DFT (r2SCAN) gives Ga7P3As3Sb in R3m (remark: doubtful: the gap is so narrow that the bands may be inverted) a m$_{h}$* (harmonic average over directions) of 0.179 m_0.
rVV10 gives NbS$_{8}$Ta$_{3}$ in R$\bar{3}$m, no. 166 an elastic stiffness coefficient c$_{33}$ of 53.12 GPa, an elastic stiffness coefficient c$_{44}$ of 5.52 GPa and a Poisson's ratio (Voigt–Reuss–Hill average) of 0.295.
r2SCAN+SOC predicts that AlCaZn in C2/m, no. 12 has a formation energy per atom of -0.34 eV per atom.
PET-OMAD-S (machine-learned potential) predicts that gallium orthotantalate in F$\bar{4}$3m, no. 216 (remark: without LO-TO splitting) has a highest optical phonon frequency at Γ of 1039 cm⁻¹.
HSE03 predicts that ZrNb3C3 in R3m (at 1.5 GPa) has a volume of 12.7 A^3/atom.
DFT (r2SCAN) gives Sc2Se3 in R-3 an a-axis lattice constant of 6.689 Å, a unit-cell parameter c of 19.10 Å, a density of 4.400 g cm⁻³, an average nearest-neighbor distance of 2.678 Å and a shortest interatomic distance involving Sc of 2.672 Å. Experiment gives Sc2Se3 (Sc2S3 type, orthorhombic, Fddd) a density of 4.55 g/cm³ (298 K).
r2SCAN+D4 gives BaClLuO$_{6}$ in P312, no. 149 an electron effective mass m* of 0.61 m_0.
HSE03 predicts that F$_{6}$FrPt in R$\bar{3}$m, no. 166 (remark: doubtful: the cell isn't fully relaxed) has a calculated band gap E$_{g}$ of 0.00 eV.
HSE06+BSE predicts that GeHfO$_{8}$Si$_{2}$ in Cmmm, no. 65 has a refractive index at 589 nm including excitonic effects of 1.957.
DFT-PBEsol gives MoSi$_{2}$Ti in Immm, no. 71 a formation energy per atom of -0.43 eV per atom.
DFT-PBEsol predicts that SrMgInAl2 in Imm2 has a polycrystalline longitudinal elastic wave velocity v$_{l}$ of 4.942 km/s, a polycrystalline shear wave velocity of 2.979 km/s and a θ$_{D}$^el of 338.6 K.
PET-OMat-S+D3(BJ) (machine-learned potential) gives AuGaTe2 in P1 (-0.5% biaxial strain in the (001) plane) a lowest Γ-point phonon frequency excluding acoustic modes (imaginary reported as negative) of 26.65 cm⁻¹.
hybrid DFT (HSE06) gives N$_{2}$ScZr in P4/mmm, no. 123 a calculated band gap E$_{g}$ of 0.00 eV.
DFT-PBEsol predicts that Ca$_{3}$O$_{4}$V in Cmmm, no. 65 (remark: not the ground state) has a polycrystalline shear wave velocity of 4.679 km/s and a θ$_{D}$^el of 668.1 K.
AM05 predicts that D019 Fe$_{3}$Sn ([1$\bar{1}$00] axis strained uniaxially by +1%) has a volume of 13.2 A^3/atom. Measurements on unstrained Fe3Sn (P63/mmc) find a volume of 13.98 Å³/atom (diffraction).
DFT (r2SCAN) predicts that orthorhombic copper germanium selenide has a volume of 21.6 A^3/atom. Experimentally, Cu2GeSe3 (Cc) has a volume of 21.48 Å³/atom (293 K, diffraction).
rev-vdW-DF2 predicts that Mg3BN3 in P63/mmc (-0.75% biaxial strain in the (0001) plane) has a total energy per atom referenced to zero strain of 0.949 meV/atom and an average in-plane stress (tensile positive) of -1.647 GPa.
DFT (r2SCAN) gives BiS$_{2}$Ti in P$\bar{6}$m2, no. 187 (remark: without LO-TO splitting) a highest optical phonon frequency at Γ of 389 cm⁻¹.
DFT-PBEsol gives BiCdCs in P4/nmm, no. 129 ([100]–[001] shear strain: +1.8%) an electronic DOS in a window of about ±0.2 eV centered on the Fermi energy of 0.132 states/eV per atom, a total energy per atom referenced to zero strain of 0.171 meV/atom and a σ$_{shear}$ of 0.090 GPa.
hybrid DFT (HSE06) gives B$_{7}$NSb$_{6}$ in R3, no. 146 a calculated band gap E$_{g}$ of 1.75 eV.
DFT (LDA) predicts that AlBiMg$_{2}$O$_{6}$ in R3, no. 146 (remark: doubtful: it includes the strain energy of another functional's geometry) has a formation energy per atom of -2.54 eV per atom.
optPBE-vdW gives Bi$_{2}$O$_{8}$SSb$_{4}$ in P$\bar{1}$, no. 2 a calculated band gap E$_{g}$ of 1.64 eV.
hybrid DFT (HSE06) gives NSc$_{2}$ in R$\bar{3}$m, no. 166 (remark: doubtful: it includes the strain energy of another functional's geometry) a total energy with respect to the P63mc structure of 7.12 meV/atom.
hybrid DFT (HSE06) gives C$_{2}$Ge$_{3}$Si$_{6}$Sn in Fmm2, no. 42 a calculated band gap E$_{g}$ of 0.68 eV.
DFT-PBEsol predicts that rock-salt scandium monophosphide in Fm$\bar{3}$m, no. 225 has an electronic DOS in a window of about ±0.2 eV centered on the Fermi energy of 0.132 states/eV per atom.
PET-OMat-S (machine-learned potential) gives Sn₄AsI₂Br₃ in C2/m, monoclinic a polycrystalline shear modulus in the Voigt-Reuss-Hill approximation of 8.64 GPa, an E$_{VRH}$ of 21.66 GPa, a frequency of the highest optical mode at Γ in the computed cell of 153.3 cm⁻¹, an energy of mixing ΔE$_{mix}$ (reference states: Sn$_{4}$AsI$_{5}$ and Sn$_{4}$AsBr$_{5}$, both in space group C2/m) of 2.950 meV/atom, a Poisson's ratio (Voigt–Reuss–Hill average) of 0.253 and a polycrystalline longitudinal elastic wave velocity v$_{l}$ of 2.342 km/s.
hybrid DFT (HSE06) predicts that AgAuY in Cmcm, no. 63 has an electronic DOS in a window of about ±0.2 eV centered on the Fermi energy of 0.488 states/eV per atom.
DFT (r2SCAN) gives CaCuIn$_{2}$ in Cmcm, no. 63 (under an applied pressure of 1 GPa) a lowest Γ-point phonon frequency excluding acoustic modes (imaginary reported as negative) of 71.07 cm⁻¹.
DFT-PBEsol predicts that CuMgP$_{2}$Sc in P3m1, no. 156 has a B$_{0}$ of 64 GPa.
LDA+SOC gives AlInN$_{4}$Sc$_{2}$ in P3m1, no. 156 a volume of 13.1 A^3/atom.
PET-MAD-S 1.6 (machine-learned potential) predicts that Al$_{4}$AsGaN$_{4}$ in Imm2, no. 44 has a formation energy per atom of -1.05 eV per atom.
HISS+SOC gives Mg$_{4}$Se$_{2}$SnTe$_{3}$ in R3m, no. 160 a calculated band gap E$_{g}$ of 0.44 eV.